{"compound": "hexagonal ZnSe", "method": "GW (G₀W₀@PBE)", "computed bandgap energy [eV]": 2.38, "measured": "band gap = 2.87 eV (single crystal, 15 K, optical transmission)"}
{"compound": "beta-quartz GeO2", "space_group": "P6222", "system": "at 9 GPa", "method": "HSE06@PBE", "computed bandgap energy [eV]": 5.26, "measured": "GeO2 (rutile, P42/mnm) at ambient pressure: band gap = 4.68 eV (10 K, optical absorption)"}
{"compound": "ordered CdTe₀.₅Se₀.₅", "space_group": "P4/mmm", "method": "rev-vdW-DF2", "computed bandgap energy [eV]": 0.00}
{"compound": "Sn3S5Se", "space_group": "Cm", "system": "+0.75% shear strain between [100] and [010]", "method": "PBE+D3", "remark": "doubtful: the k-points may have missed a band edge, or a crossing of bands", "computed bandgap energy [eV]": 1.02}